Na7Co2O6 (space group C2/c); PBE0; theoretical bandgap energy: 2.73 eV
Ca2N (space group R-3m); HSE06+D3; average volume per atom: 22.6 Å³/atom [observed: volume = 24.02 Å³/atom (298 K, diffraction)]
perovskite SmScO3; r2SCAN+D3; average volume per atom: 12.6 Å³/atom [observed: volume = 12.70 Å³/atom (diffraction)]
zincblende GaAs; rev-vdW-DF2 (remark: without LO-TO splitting); highest-frequency Γ mode without LO–TO splitting: 255 1/cm [observed: highest zone-centre phonon = 269.1 cm⁻¹ (polycrystal, 295 K, micro-Raman)]